First-principles data

DFT-HSE06 gives the bismuth indium oxide BiInO3 (Pnma) a calculated E_gap of 3.7 eV.

Experimentally, Ga0.25Al0.75As (alloy, F-43m) has a smallest direct gap of 2.42 eV (300 K, Schottky barrier photoresponse). HSE06+D3 gives ordered Ga0.25Al0.75As (P3m1) a calculated minimum direct band gap of 2.08 eV and a mass per unit volume of 4.23 g/cm^3.

Experiment gives Lu2CoGa8 (P4/mmm) a band gap of 0 eV (a metal, no gap). DFT-r2SCAN gives the Lu-Co-Ga compound Lu2CoGa8 (P4/mmm) a calculated E_gap of 0.0 eV.

rev-vdW-DF2 gives Sc2NBr2 (R-3m) an enthalpy of formation of -1.8 eV atom⁻¹.

r²SCAN+rVV10 gives the (0001) surface of CaC6 (R-3m) a surface energy of 0.6 J/m^2.

the study of a defect (r²SCAN+rVV10, against HSE06's band edges) gives hydrogen in an interstitial position in lithium yttrium telluride LiYTe2 (P3m1) a defect formation energy (DFE) with EF at the center of the band gap, under defect-favoring growth conditions of 1.64 eV.

DFT-r2SCAN gives Al10 He1 Ni2 Ti2 (I4/mmm) an enthalpy of formation of -0.3 eV atom⁻¹.

DFT-r2SCAN gives Ac1 Al11 N2 O17 Si1 (P6_3mc) an Eb (hydrogenic donor) of 56.62 meV, an effective donor Bohr radius aD of 11.0 Å and a static dielectric constant for point-charge screening of 11.5.

DFT-r2SCAN gives RePt2Au2 (P-3m1) a calculated E_gap of 0.0 eV.

DFT-PBE predicts that the Y-Sn compound YSn2 (Cmcm) has a mass per unit volume of 6.80 g/cm^3, an energy above the convex hull of competing phases of -15 meV atom⁻¹, an atomization energy per atom of 4.12 eV atom⁻¹ and a DOS at the Fermi level of 0.45 per eV per atom.

r²SCAN+rVV10 gives the (0001) surface plane of lithium silver fluoride LiAgF6 (P-31c) a semilocal ionization energy of 10.58 eV and a semilocal EA of 8.60 eV.

DFT-r2SCAN gives the niobium germanide NbGe2 (P6_222) a volume per atom of 16 A^3/atom.

DFT-r2SCAN predicts that the magnesium titanium tungsten nitride MgTiW3N6 (P6_322) has a mass per unit volume of 10.48 g/cm^3, an energy above the convex hull of competing phases of -63 meV atom⁻¹, an atomization energy per atom of 6.43 eV atom⁻¹ and a DOS at the Fermi level of 0.01 per eV per atom.

VASP (PBE+U) predicts that the MgO/NiO/MgO/Pt(100) system (ε = −1.2%) has a work function of 3.71 eV, an E_ordering of 79.4 meV, a 2D stress of the film of -21.6 N/m and a work of separation (WoS) of 0.695 J/m^2.

r²SCAN+D4 gives Al1 Cu1 Se1 Te1 (I2_12_12_1) a magnetic moment per atom of 0.0 Bohr magnetons per atom.

DFT-r2SCAN predicts that helium in an interstitial position in zirconium titanium germanide ZrTi2Ge (Cmcm) has a He binding energy (one added atom) of -2.54 eV, a relaxation volume Ω_rel of an interstitial helium atom of 5.1 Å3 and a change in total cell magnetisation on addition of one helium atom of 0.02 μB.

VASP (PBEsol with hybrid band edges) gives Ga-doped Si with a doping level of 10^19.6 cm⁻³ and a growth temperature of 900 °C a log₁₀ of the free-hole density nh in cm⁻³ of 19.60, an acceptor ionisation energy of 0.0431 eV and a supersaturation Δμ of 0.0594 eV.

r²SCAN+rVV10 predicts that LiYSi (P-62m) has a mass per unit volume of 3.43 g/cm^3, an energy above the convex hull of competing phases of -57 meV atom⁻¹, an atomization energy per atom of 4.27 eV atom⁻¹ and a DOS at the Fermi level of 0.06 per eV per atom.

In the lab, B2 Nb1 O6 Rb1 (Pc) shows a volume of 13.71 Å³/atom (diffraction). DFT-r2SCAN gives B2 Nb1 O6 Rb1 (Pmn2_1) a volume per atom of 14 A^3/atom.

HSE06 defect energies with mass action gives Nb-doped WSe2 (10^20.6 cm⁻³) grown at 1100 °C with an anion share of 0.7 a log₁₀ of the free-hole density nh in cm⁻³ of 20.60 and a supersaturation Δμ of -0.291 eV.

r²SCAN+rVV10 gives a Ba1 Ge1 H1 In1(0001) slab (P3m1) a surface energy of 0.4 J/m^2.

PET-MAD (on structures that it relaxed, not DFT) gives the (112) surface plane of calcium platinum silicide CaPtSi (I4_1md) a MLIP activation barrier Ea for N2 dissociation from the gas phase at MLIP-optimized geometries of 1.70 eV and a N2 dissociation barrier from the adsorbed state, with energies and relaxed structures from a machine-learned interatomic potential of 1.89 eV.

DFT-r2SCAN gives a rocksalt ThC(100) slab a surface energy of 0.9 J/m^2.

DFT-r2SCAN gives the (110) surface plane of Rb-Sr-Pd compound RbSrPd4 (F-43m) an electron work function of 2.7 eV.